Simulation summary

## Hf$_{2}$Au (110) surface (No. 139), d$_{slab}$ = 4.5 Å
DFT-PBE results
density of states within about 0.2 eV of the Fermi energy: 1.575 states/eV per atom

## Bi2Te3-type In2Te3 (R-3m)
DFT-PBE results
density of states within about 0.2 eV of the Fermi energy: 0.271 states/eV per atom

## TaWC (11$\bar{2}$0) surface (No. 156), d$_{slab}$ = 6.1 Å
r²SCAN+rVV10 results
density of states within about 0.2 eV of the Fermi energy: 0.592 states/eV per atom

## LiFe$_{6}$Ge$_{4}$ (0001) surface (No. 166), d$_{slab}$ = 6.4 Å
DFT (LDA) results
density of states within about 0.2 eV of the Fermi energy: 0.876 states/eV per atom
DOS spin polarization near E$_{F}$: -40.38 %
max. atomic spin moment m$_{s}$: 1.731 μB

## Pd (Fm-3m), (001) surface, 17.6 Å film
rVV10 results
density of states within about 0.2 eV of the Fermi energy: 2.135 states/eV per atom

## TaMo$_{2}$ (100) surface (No. 69), d$_{slab}$ = 4.8 Å
DFT-r2SCAN results
density of states within about 0.2 eV of the Fermi energy: 1.362 states/eV per atom

## ordered W$_{0.5}$Mo$_{0.5}$Si$_{2}$ (010) surface (No. 65), d$_{slab}$ = 15.6 Å
DFT-PBEsol results
density of states within about 0.2 eV of the Fermi energy: 0.311 states/eV per atom

## B2 NiAl (Pm-3m)
DFT-PBE results
density of states within about 0.2 eV of the Fermi energy: 0.423 states/eV per atom

## TaNbW$_{3}$ (110) surface (No. 107), d$_{slab}$ = 4.6 Å
DFT-PBE results
density of states within about 0.2 eV of the Fermi energy: 1.400 states/eV per atom

## Nb2CN (P-3m1), (10-10) surface, 5.2 Å film
DFT-PBEsol results
density of states within about 0.2 eV of the Fermi energy: 0.427 states/eV per atom

## AgCuAl (100) surface (No. 12), d$_{slab}$ = 13.1 Å
DFT-PBEsol results
density of states within about 0.2 eV of the Fermi energy: 0.317 states/eV per atom

## ordered Hf$_{0.25}$Ti$_{0.75}$ (No. 44)
DFT-PBEsol results
density of states within about 0.2 eV of the Fermi energy: 1.061 states/eV per atom
average Fermi velocity: 2.623 10⁵ m/s

## MoSi2, (100) film, about 8 Å thick, with W for the outermost Mo
DFT-PBEsol results
density of states within about 0.2 eV of the Fermi energy: 0.574 states/eV per atom

## FeNiB$_{2}$, film, in (010) orientation,, ~7 Å thick, indexed on the ordered crystal's axes, outermost Fe replaced by Co
DFT-PBE results
density of states within about 0.2 eV of the Fermi energy: 0.534 states/eV per atom
DOS spin polarization near E$_{F}$: -8.51 %
max. atomic spin moment m$_{s}$: 1.066 μB

## ordered Zr$_{0.5}$Ti$_{0.5}$Se$_{2}$ (No. 10)
revPBE results
density of states within about 0.2 eV of the Fermi energy: 0.214 states/eV per atom

## AlWRu (No. 156)
DFT-PBE results
density of states within about 0.2 eV of the Fermi energy: 0.760 states/eV per atom
average Fermi velocity: 3.880 10⁵ m/s

## CoAgSn2 (Pmn21)
WC results
density of states within about 0.2 eV of the Fermi energy: 0.576 states/eV per atom

## RuCoSi$_{2}$ (No. 4)
DFT (LDA) results
density of states within about 0.2 eV of the Fermi energy: 0.831 states/eV per atom
max. atomic spin moment m$_{s}$: 0.001 μB

## Ni (nickel) (No. 225)
LDA (VWN) results
density of states within about 0.2 eV of the Fermi energy: 1.779 states/eV per atom
average Fermi velocity: 2.718 10⁵ m/s
DOS spin polarization near E$_{F}$: -79.82 %
max. atomic spin moment m$_{s}$: 0.640 μB
experiment: ordered moment 0.62 μB (for Ni, neutron scattering)

## Y$_{2}$Al$_{3}$As$_{2}$, film, in (001) orientation,, ~14 Å thick, indexed on the ordered crystal's axes, outermost As replaced by P
DFT-PBEsol results
density of states within about 0.2 eV of the Fermi energy: 0.337 states/eV per atom

## Ti2CN (P4/mmm)
DFT-PBE results
density of states within about 0.2 eV of the Fermi energy: 0.309 states/eV per atom
average Fermi velocity: 6.086 10⁵ m/s

## TiTaAl$_{4}$ (010) surface (No. 38), d$_{slab}$ = 3.9 Å
DFT-r2SCAN results
density of states within about 0.2 eV of the Fermi energy: 0.512 states/eV per atom

## VMn2Si (Fm-3m), (110) surface, 7.9 Å film
DFT-PBEsol results
remark: doubtful
density of states within about 0.2 eV of the Fermi energy: 0.706 states/eV per atom
DOS spin polarization near E$_{F}$: -26.51 %
max. atomic spin moment m$_{s}$: 1.732 μB

## Mn$_{3}$Sn (No. 194)
vdW-DF-C09 results
remark: doubtful
density of states within about 0.2 eV of the Fermi energy: 1.073 states/eV per atom
DOS spin polarization near E$_{F}$: 30.41 %

## SnCuO$_{2}$ (No. 99)
DFT (LDA) results
remark: doubtful: it relaxed to a cell whose proportions differ from the given one's by over 8%
density of states within about 0.2 eV of the Fermi energy: 0.469 states/eV per atom
average Fermi velocity: 3.330 10⁵ m/s

## Y$_{4}$AgHg$_{2}$In (11$\bar{2}$0) surface (No. 166), d$_{slab}$ = 7.8 Å
DFT-PBEsol results
density of states within about 0.2 eV of the Fermi energy: 1.056 states/eV per atom

## IrAgSi$_{2}$ (100) surface (No. 31), d$_{slab}$ = 7.1 Å
DFT-r2SCAN results
density of states within about 0.2 eV of the Fermi energy: 0.218 states/eV per atom

## Co2Pd (Immm)
PW91 results
density of states within about 0.2 eV of the Fermi energy: 1.105 states/eV per atom
average Fermi velocity: 2.884 10⁵ m/s
DOS spin polarization near E$_{F}$: -76.23 %
max. atomic spin moment m$_{s}$: 1.802 μB

## ordered W$_{0.5}$Mo$_{0.5}$InAs (No. 12)
DFT-PBEsol results
density of states within about 0.2 eV of the Fermi energy: 0.703 states/eV per atom

## NbW$_{2}$CN$_{2}$ (100) surface (No. 5), d$_{slab}$ = 6.1 Å
DFT-PBEsol results
density of states within about 0.2 eV of the Fermi energy: 0.491 states/eV per atom

## W2MoGe2Si4 (Fmm2), (100) surface, 4.6 Å film
DFT-r2SCAN results
density of states within about 0.2 eV of the Fermi energy: 0.559 states/eV per atom

## D019 Ti3In (P63/mmc), (0001) surface, 9.5 Å film
DFT-PBEsol results
density of states within about 0.2 eV of the Fermi energy: 1.676 states/eV per atom